Q: What does rVV10 give for RnF3 (P21/c) (on the lattice of XeF3) (remark: doubtful)?
A: The hole mass (harmonic mean over directions) is 4.176 m_e.

Task: estimate the r²SCAN result for InAsS4 (I-4).
Answer: hole mass (harmonic mean over directions) 0.972 m_e, shear modulus (Hill average) 11.06 GPa, Young's modulus (Hill average) 27.85 GPa, elastic constant C11 32.27 GPa and elastic constant C12 4.43 GPa

Q: What does GFN1-xTB (tight binding) give for ZrS3 (P21/m) (-2.25% uniaxial strain along [001], other dimensions held) (remark: doubtful: it relaxed to a cell whose proportions differ from the given one's by over 8%)?
A: The hole mass (harmonic mean over directions) is 1.376 m_e, the energy relative to the unstrained cell is 2.340 meV/atom and the uniaxial stress, positive in tension is -1.825 GPa.
When unstrained ZrS3 (P21/m) is measured, the hole mass is 0.87 m_e (along b, nano-ARPES).

Q: What does GGA-PBEsol give for AlAgS2 (No. 33) (+3% [001] uniaxial strain) (remark: doubtful)?
A: The hole mass (harmonic mean over directions) is 0.714 m_e.

Q: What does r2SCAN+D3(BJ) give for C16H28CuN2O2 (No. 15) ((100) biaxial strain, ε = -1.5%) (remark: doubtful)?
A: The hole mass (harmonic mean over directions) is 5.642 m_e.

Task: estimate the r2SCAN+D3(BJ) result for Bi7PS12 (No. 6).
Answer: hole mass (harmonic mean over directions) 1.461 m_e

Task: estimate the DFT-LDA result for GeSe2 (No. 92).
Answer: hole mass (harmonic mean over directions) 0.587 m_e and median energy of the optical transitions 3.620 eV

Task: estimate the r2SCAN+rVV10 result for C22H10Cl4N2 (No. 2) (under 4 GPa pressure) (remark: doubtful).
Answer: hole mass (harmonic mean over directions) 1.381 m_e

Task: estimate the vdW-DF-cx result for Ruddlesden-Popper Sr2TiO4 (I4/mmm).
Answer: hole mass (harmonic mean over directions) 1.447 m_e

Q: What does r2SCAN+rVV10 give for C2H9N11O8 (No. 15)?
A: The hole mass (harmonic mean over directions) is 6.384 m_e.

Q: What does r²SCAN give for Cs2SeI6 (No. 225) (remark: doubtful)?
A: The hole mass (harmonic mean over directions) is 0.868 m_e.

Task: estimate the GGA-PBEsol result for Be3CdSe2Te2 (No. 160).
Answer: hole mass (harmonic mean over directions) 0.302 m_e

Q: What does r²SCAN give for Na2RbP (No. 59) (remark: doubtful)?
A: The hole mass (harmonic mean over directions) is 1.330 m_e.

Task: estimate the rev-vdW-DF2 result for Sb2Si3S9 (No. 176).
Answer: hole mass (harmonic mean over directions) 2.252 m_e

Q: What does GGA-PBEsol give for Rb2Sb2TeSe3 (No. 1) (remark: doubtful)?
A: The hole mass (harmonic mean over directions) is 1.690 m_e.

Q: What does GGA-PBEsol give for W3MoSr6O18 (No. 146) (remark: doubtful)?
A: The hole mass (harmonic mean over directions) is 5.434 m_e.

Q: What does optB88-vdW give for C12H12S4 (No. 14) (under 4 GPa pressure)?
A: The hole mass (harmonic mean over directions) is 0.658 m_e.

Q: What does r²SCAN give for Ta2GaInO8 (No. 8)?
A: The hole mass (harmonic mean over directions) is 2.888 m_e.

Q: What does r2SCAN+D3(BJ) give for Ne (No. 229) ((001) biaxial strain, ε = +3%) (remark: doubtful: two programs disagree under rVV10)?
A: The hole mass (harmonic mean over directions) is 5.990 m_e.

Q: What does optB88-vdW give for CdPb4S2Se3 (No. 166)?
A: The hole mass (harmonic mean over directions) is 0.220 m_e.

Task: estimate the r2SCAN+D3(BJ) result for C4H20Cl6Ir2O6 (No. 2) (under 2 GPa pressure) (remark: doubtful).
Answer: hole mass (harmonic mean over directions) 4.975 m_e

Task: estimate the GGA-PBEsol result for V2AuCuAg4Te8 (No. 119).
Answer: hole mass (harmonic mean over directions) 0.385 m_e

Task: estimate the SCAN+rVV10 result for trigonal Se (No. 152) (remark: doubtful: it relaxed to a cell whose proportions differ from the given one's by over 8%).
Answer: hole mass (harmonic mean over directions) 0.392 m_e and median energy of the optical transitions 3.406 eV
In experiments on it, the hole mass is 1.4 m_e (trigonal, density-of-states).

Task: estimate the rev-vdW-DF2 result for GeH3F (No. 14) (remark: doubtful).
Answer: hole mass (harmonic mean over directions) 9.249 m_e

Q: What does r²SCAN give for In6Al2P2Sb5As (No. 8)?
A: The hole mass (harmonic mean over directions) is 0.107 m_e.

Q: What does r2SCAN+SOC give for CsCN (No. 59) (remark: doubtful)?
A: The hole mass (harmonic mean over directions) is 2.372 m_e.

Q: What does r²SCAN give for Pb4MgSSe4 (No. 87) (under 1.5 GPa pressure)?
A: The hole mass (harmonic mean over directions) is 0.212 m_e.

Q: What does mTASK give for C18H10Cl2O2Te2 (No. 14)?
A: The hole mass (harmonic mean over directions) is 4.034 m_e.

Task: estimate the r2SCAN+D3(BJ) result for SeOH2 (No. 29) (under 6 GPa pressure) (remark: doubtful).
Answer: hole mass (harmonic mean over directions) 1.279 m_e

Task: estimate the PBEsol+D3 result for CO2 (No. 136) (under 2 GPa pressure) (remark: doubtful).
Answer: hole mass (harmonic mean over directions) 2.485 m_e

Q: What does GGA-PBEsol give for CaCN2 (No. 194)?
A: The hole mass (harmonic mean over directions) is 0.837 m_e, the shear modulus (Hill average) is 19.05 GPa, the Young's modulus (Hill average) is 52.69 GPa, the elastic constant C11 is 103.2 GPa and the elastic constant C12 is 39.94 GPa.

Q: What does MVS give for ZrBi2CaO6 (No. 146)?
A: The hole mass (harmonic mean over directions) is 2.871 m_e and the median energy of the optical transitions is 7.013 eV.